DFT results

Al2 La1 Lu1 O6 [P4/mmm] by AM05 => electron effective mass 0.49 m_0
Fe3 Ti2 Zr1(110) surface [P4/mmm], 4.2 Å film by PBEsol => average DOS within approximately ±0.2 eV of the Fermi level 1.346 states/eV per atom, spin polarization near EF -42.37 %, largest local magnetic moment (spin contribution) 1.302 Bohr magnetons
B1 Ni2 [I4/mcm] by HSE03 => average DOS within approximately ±0.4 eV of the Fermi level 0.420 states/eV per atom
chalcopyrite ZnSiAs2, As-site Bi, 1 in 16 by PBEsol => calculated largest spacing between adjacent energy levels near the Fermi level 0.811 eV, calculated occupied-unoccupied gap 0.811 eV [experiment: undoped ZnSiAs2 (I-42d): band gap = 1.7 eV]
Ag2 Cd1 S2 Se2 Sn1 [C2], neutral interstitial Sn, 32-atom cell, from the pure elements by rev-vdW-DF2 (remark: doubtful: it includes the strain energy of another functional's geometry) => E_form 0.86 eV
Al3 Co2(101) surface [I4/mmm], 8.6 Å film by v2-sregTM => work function Φ 4.26 eV
Cu2 H1 P1 S4 [P1] by LDA => electron effective mass 0.50 m_0
TiAg, (101) film, about 14 Å thick, with Cd for the outermost Ag by PBEsol => work function Φ 4.19 eV
Fe1 Nb2 S6, neutral vacant S site (site 2 of 3) in a sheet, 27-atom cell by HSEsol (remark: doubtful: this k-mesh is coarse for a metal) => work function Φ 5.52 eV
S4 Sn1 Y5(110) surface [I4/m], 12.5 Å film by r²SCAN => work function Φ 2.14 eV
B1 F5 Li2 [I4_1/amd], neutral vacant B site, 32-atom cell by PBEsol0 (remark: doubtful: the cell, or its vacuum, may be too small for this result) => calculated largest spacing between adjacent energy levels near the Fermi level 6.799 eV, calculated occupied-unoccupied gap 0.000 eV, total spin moment ms of the cell 1 Bohr magnetons, largest local magnetic moment (spin contribution) 0.318 Bohr magnetons
Au1 Ca1 Ga1 Zn2 [Fmm2] by HSE06 => volume 20.1 Å^3/atom
S2 V3 [I4/mmm], free-standing 2D crystal, 3 layers by LDA => average DOS within approximately ±0.2 eV of the Fermi level 0.647 states/eV per atom
ZrS2IBr [P-1] by PET-OMAD-S+D3(BJ) (machine-learned potential) => enthalpy of formation -1.36 eV per atom
Cu1 La1 Pd1 Sn2 [P2_1/m] by LDA (remark: doubtful: it includes the strain energy of another functional's geometry) => enthalpy of formation -0.67 eV per atom
Te1 Ti2 [I4/mmm], neutral vacant Te site, 27-atom cell by r²SCAN => average DOS within approximately ±0.4 eV of the Fermi level 1.012 states/eV per atom
RhPt4Pd7 [P-3m1], Au substituting for Pt (site 2 of 2), 8.33% Au by PBEsol => average DOS within approximately ±0.4 eV of the Fermi level 1.641 states/eV per atom
Al1 Cu1 Pd1 Zn1 [P4mm], Zn-site Li, 1 in 8 by HSE06 => substitutional energy -0.14 eV
Be2H3BO5 [P1] by r²SCAN+D3(BJ) => volume 8.1 Å^3/atom
N2 S1 Te2 Y4(010) surface [C2/m], 7.9 Å film by HSE06 => ionization potential (IP) 4.79 eV
h-TiAl2, Ti-site Sb, 1 in 12 by r²SCAN => substitutional energy 3.00 eV
Co1 Pt3 [Pm-3m], Pt-site Ge, 1 in 24 by PBEsol => average DOS within approximately ±0.4 eV of the Fermi level 1.270 states/eV per atom, spin polarization near EF -46.93 %, total spin moment ms of the cell 20.82 Bohr magnetons, largest local magnetic moment (spin contribution) 1.895 Bohr magnetons
Co1 Nb1(010) surface [Pnma], 4.0 Å film by r²SCAN+rVV10 => average DOS within approximately ±0.2 eV of the Fermi level 0.966 states/eV per atom
ordered Mg7In0.5Ga0.5 [P4/mmm], neutral N interstitial, 64-atom cell by optB86b-vdW (remark: doubtful) => average DOS within approximately ±0.4 eV of the Fermi level 0.380 states/eV per atom